r2SCAN meta-GGA gives Mg10Ti4TaCO9N5 [No. 156] an energy of formation of -2.43 eV per atom. r2SCAN+rVV10 predicts that HgC6 [P6/mmm] has an energy of formation of 0.07 eV per atom. Experiment gives MoO3 (Pnma) a formation enthalpy of -770 kJ/mol, or -2 eV/atom (298 K). rev-vdW-DF2 gives molybdenum trioxide [No. 5] an energy of formation of -2.03 eV per atom. r2SCAN+U predicts that NiMnIn2O6 [P21/c] has an energy of formation of -1.75 eV per atom. r2SCAN0 predicts that HgSiO3 [No. 82] has an energy of formation of -1.94 eV per atom. Measurements on HfTiO4 (orthorhombic alpha-PbO2 type, disordered, Pbcn) find a formation enthalpy of -2034 kJ/mol (powder, 298 K, oxide-melt solution calorimetry with tabulated oxide enthalpies). r2SCAN meta-GGA predicts that HfTiO4 [P21/c] has an energy of formation of -3.55 eV per atom. r2SCAN meta-GGA gives Ti4In2B2C [R-3m] an energy of formation of -0.79 eV per atom. r2SCAN meta-GGA predicts that CdIr2Se4 [No. 227] has an energy of formation of -0.48 eV per atom. r2SCAN+rVV10 gives Na3PaO4 [P2/c] an energy of formation of -2.75 eV per atom. r2SCAN meta-GGA gives rubidium auride [No. 225] an energy of formation of -0.25 eV per atom. r2SCAN meta-GGA predicts that Tb5YN4 [No. 164] has an energy of formation of -1.53 eV per atom. r2SCAN meta-GGA predicts that CaMgCd2O4 [Pmn21] has an energy of formation of -2.07 eV per atom.